Calculations on CaSc2ZrO6 (P4/mmm) with GGA-PBEsol yield a formation energy of -2.90 eV/atom.

With DFT-LDA, we obtain for NiAs-type MoN (P63/mmc) (+0.75% uniaxial strain along [0001]) (remark: doubtful) an energy relative to the unstrained cell of 1.093 meV/atom.

Calculations on iron microcline (KFeSi3O8) with r²SCAN yield a magnetic moment of 0.00 μB/atom.

With GGA-PBEsol, we obtain for As2GaN3 (P3m1) a lowest optical phonon at the zone centre (negative if imaginary) of -25.62 cm⁻¹.

Measurements on RbBr (Fm-3m) find a density of 3.35 g/cm³ (cubic, 298 K) and a = 6.89 Å (298 K). With GGA-PBEsol, we obtain for rock-salt rubidium bromide a density of 3.421 g/cm³, a mean distance to the nearest neighbour of 3.424 Å, a lattice constant a of 6.848 Å and a mean distance from the Br site to its 6 nearest neighbours of 3.424 Å.

Experimentally, WSSe (Janus 2H-type monolayer, P3m1) has a highest zone-centre phonon of 420 cm⁻¹ (monolayer, 298 K, Raman). With GFN1-xTB (tight binding), we obtain for WSSe (P-3m1) (+1.2% [1-100] uniaxial strain) (remark: without LO-TO splitting) a highest zone-center phonon of 423 cm-1.

With DFT-LDA, we obtain for an atomically thin sheet of ordered In0.5Ga0.5Te (remark: doubtful) an ionization potential of 5.49 eV.

Calculations on GaB3P4 (P-43m) with GGA-PBE yield a hole mass (harmonic mean over directions) of 0.247 m_e, a shear modulus (Hill average) of 110.5 GPa, a Young's modulus (Hill average) of 258.8 GPa, an elastic constant C11 of 251.8 GPa and an elastic constant C12 of 70.65 GPa.

Calculations on an atomically thin sheet of BiSbSe2Te with optB86b-vdW yield an electron affinity of 4.94 eV.

With bond-order (force field), we obtain for Cd3SeTe2 (C222) ((100) biaxial strain, ε = -4.5%) (remark: doubtful: it relaxed to a cell whose proportions differ from the given one's by over 8%) an energy relative to the unstrained cell of 33.28 meV/atom and a mean in-plane stress, positive in tension of -4.117 GPa.

Calculations on AgCuCl2 (P3m1) with DFT-LDA yield an electron effective mass of 0.18 m_e.

With DFT-LDA, we obtain for SnMoSe4 (P-6m2) (+2.25% (0001) biaxial strain, out-of-plane dimension fixed) a theoretical band gap of 0.00 eV.

In the lab, Se (P3221) shows a bulk modulus of 9.1 GPa (hexagonal, 298 K). With PBEsol+D3(BJ), we obtain for gray selenium (Se) a bulk modulus of 43 GPa.

Measurements on unstrained Mn3AlC (Pm-3m) find a saturation moment per atom of 0.726 μB (powder, 77 K, Faraday balance). With GGA-PBE, we obtain for Mn3AlC (Pm-3m) (-2.4% uniaxial strain along [110], other dimensions held) a magnetic moment of 0.76 μB/atom.

With r²SCAN, we obtain for Al2AsN (Cm) (-1% biaxial strain in the (010) plane) a lattice constant a of 12.76 Å, a lattice constant b of 3.583 Å, a lattice constant c of 6.057 Å, a density of 3.849 g/cm³, a mean distance to the nearest neighbour of 2.041 Å and a shortest distance from N to its first shell of neighbours of 1.879 Å.

Calculations on Hf2GeO6 (Immm) with GGA-PBEsol yield a formation energy of -2.64 eV/atom.

Calculations on Sn2Si3CGe4 (R3m) (+1.5% biaxial strain in the (0001) plane) with GGA-PBE yield a strain normal to the (0001) plane of -0.616 %.

Calculations on SnCO4 (Cc) ((001) biaxial strain, ε = +1%) with GGA-PBEsol yield a longest distance from C to its first shell of neighbours of 1.438 Å and a strain normal to the (001) plane of -0.481 %.

Calculations on VRuO4 (Cmmm) with GGA-PBE yield a longest distance from V to its first shell of neighbours of 1.909 Å.

Calculations on ordered Sn0.5Ge0.5Se (R-3m) with MACE-MPA-0 (machine-learned potential) yield a volume of 25.0 Å³/atom.

With PBE+D3(BJ), we obtain for ordered SnS1.5Se0.5 (P3m1) a lattice constant a of 3.712 Å, a lattice constant c of 11.72 Å, a density of 4.901 g/cm³ and a mean distance to the nearest neighbour of 2.612 Å.

In experiments on YAlO3 (P63/mmc), the volume is 12.34 Å³/atom (diffraction). With MACE-MPA-0 (machine-learned potential), we obtain for YAlO3 (yttrium monoaluminate) (R32) a volume of 11.7 Å³/atom.

With GGA-PBE, we obtain for TiTaC2 (R-3m) ((0001) biaxial strain, ε = +3%) a density of states within about 0.2 eV of the Fermi level of 0.305 states/eV per atom and a mean Fermi velocity of 6.370 10⁵ m/s.

With DFT-LDA, we obtain for zinc-blende SiGe (F-43m) a volume of 20.6 Å³/atom.